Simulation summary

The (11-20) surface of TiTaC2 (R-3m) (4.6 Å film) was studied in GGA-PBEsol, where its γ$_{surf}$ equals 4.0 J m-2.
Within GGA-PBEsol, the neutral indium vacancy (VIn) in ordered In$_{0.5}$Ga$_{0.5}$P (#156) (36-atom cell, from the pure elements) (remark: doubtful) is found to have an E$_{f}$ of 3.5 eV.
An isolated sheet of Hf$_{2}$ZrS$_{6}$ (#12) (1 layer) was studied in LDA, where its ionisation energy equals 6.5 eV.
Within SevenNet-0 (machine-learned potential), the neutral nitrogen vacancy (VN) (site 3 of 5) in ordered Ga$_{0.6}$Al$_{0.4}$N (#8) (30-atom cell, from the pure elements) is found to have an E$_{f}$ of 4.5 eV.
RuPdGe$_{2}$(010) surface (#31) (17.4 Å film) was studied in MACE-MPA-0 (machine-learned potential), where its γ$_{surf}$ equals 1.6 J m-2.
Within LDA, neutral copper in an interstitial position (Cu$_{\mathrm{i}}$) in ordered W$_{0.5}$Mo$_{0.5}$S$_{2}$ (#187) (24-atom cell) is found to have a calculated maximum gap around the Fermi energy of 0.579 eV and a calculated energy gap between occupied and unoccupied states of 0.000 eV. In experiments on undoped W0.5Mo0.5S2 (alloy, P63/mmc), the band gap is 1.4 eV (photoluminescence at ambient conditions).
The neutral tellurium vacancy (VTe) (site 6 of 6) in ordered W$_{0.5}$Mo$_{0.5}$Se$_{0.5}$Te$_{1.5}$ (#8) (24-atom cell, from the pure elements) was studied in SevenNet-0 (machine-learned potential) (remark: doubtful: it includes the strain energy of another functional's geometry), where its E$_{f}$ equals 2.0 eV.
A sheet of SnSb2Te4 (R-3m) (2 layers) was studied in r²SCAN+rVV10, where its ionisation energy equals 4.7 eV.
Within PET-OMat-S (machine-learned potential), cadmium-site indium (InCd) in ordered Cd$_{0.25}$Mg$_{0.75}$O (#38) (1 in 4) is found to have a ΔE$_{sub}$ of -0.2 eV.
FeCo2Ni2Pd3 (Pm) was studied in GGA-PBE (remark: doubtful: it includes the strain energy of another functional's geometry), where its E$_{mix}$ (ref. FeCo$_{2}$Ni$_{5}$ and FeCo$_{2}$Pd$_{5}$, both Pm) equals 28.28 meV/atom.
Neutral antisite germanium on the palladium sublattice (GePd) in Pt$_{3}$PdGe$_{2}$Si$_{2}$ (#6) (32-atom cell) was studied in GGA-PBEsol, where its average outward displacement of the defect's nearest neighbors equals 0.044 Å and its maximum atomic displacement in the host lattice equals 0.165 Å.
A (0001) surface slab of LiHg$_{3}$ (about 7 Å thick) was studied in r²SCAN, where its work function equals 4.0 eV.
Molybdenum-site indium (InMo) (next to 6 Se) in NbMoSSe$_{3}$ (#156) (1 in 6) was studied in optB88-vdW (remark: doubtful: it includes the strain energy of another functional's geometry), where its ΔE$_{sub}$ equals 3.6 eV.
Within GGA-PBEsol, Sc2GaAlN4 (I-4) is found to have a lattice parameter along the a axis of 4.682 Å and a unit cell dimension c of 9.132 Å.
Within r²SCAN, C54 TiSi$_{2}$(001) surface (17.0 Å film) is found to have a work function of 3.6 eV. Experimentally, TiSi2 (Fddd) has a work function of 3.95 eV.
Within PBE+D3(BJ), NbSnS$_{2}$Se$_{2}$ (#8) is found to have a lattice parameter along the a axis of 13.16 Å, a lattice parameter b of 3.582 Å, a unit cell dimension c of 6.578 Å, a mass per unit volume of 5.354 g/cm³, a ⟨d$_{NN}$⟩ of 2.531 Å and a β angle of the conventional unit cell of 119.9 °.